Simulation summary

formula; symmetry; system; method; remark; result; measured
Si3Ge3N8; R3; -; PBE; -; "crystallographic density Dx 4.613 g/cm3; average nearest-neighbor distance ⟨dNN⟩ 1.774 Å; lattice parameter a 9.440 Å; unit-cell parameter c 5.796 Å; average distance from the Si site to its 4 nearest neighbors 1.770 Å"; -
PdNiAg2; Pmmm; -; RPBE; -; volume per atom 16.0 Å³/atom; -
BaSc2ZrO6; R32; -; PBE; -; volume per atom 13.6 Å³/atom; -
Pd2GeBi; Cm; -; PW91; -; average DOS within approximately ±0.2 eV of the Fermi level 0.353 states/eV per atom; -
ScGaO3; Cm; biaxially strained by -0.8% in the (010) plane; r2SCAN; -; "lattice parameter a 11.74 Å; b-axis length 3.107 Å; unit-cell parameter c 6.357 Å; crystallographic density Dx 4.865 g/cm3; average nearest-neighbor distance ⟨dNN⟩ 1.935 Å; shortest Ga–X distance (X in the first shell) 1.855 Å"; -
MnFeNi6; P4/mmm; -; RPBE; -; magnetic moment per atom 1.27 Bohr magnetons per atom; -
MoPtNiAl3; Amm2; uniaxial strain ∥ [100]: +1.2%; PBEsol; -; "average DOS within approximately ±0.2 eV of the Fermi level 0.636 states/eV per atom; strain energy Es 0.381 meV per atom; σ (uniaxial, tension positive) 1.181 GPa"; -
VWO5; Pmn21; constrained to the SnWO5 lattice; PBE; -; maximum site-projected spin moment 0.915 μB; -
mackinawite (FeS); P4/nmm; -; rVV10; -; B0 53 GPa; FeS (P-62c): bulk modulus 73 GPa (300 K, compression data)
Zn4SSe2Te; Amm2; -; PBE+D3(BJ); doubtful: it includes the strain energy of another functional's geometry; formation energy per atom -0.60 eV/atom; -
In2O2ClBr; Pmm2; -; PBE+D3(BJ); -; "lattice parameter a 3.610 Å; b-axis length 4.111 Å; unit-cell parameter c 8.404 Å; crystallographic density Dx 5.019 g/cm3; average nearest-neighbor distance ⟨dNN⟩ 2.309 Å; shortest In–X distance (X in the first shell) 2.155 Å"; -
Hg4STe3; P-4m2; -; PBE; -; "crystallographic density Dx 7.379 g/cm3; average nearest-neighbor distance ⟨dNN⟩ 2.791 Å; lattice parameter a 4.604 Å; unit-cell parameter c 12.93 Å; average distance from the Hg site to its 4 nearest neighbors 2.815 Å"; -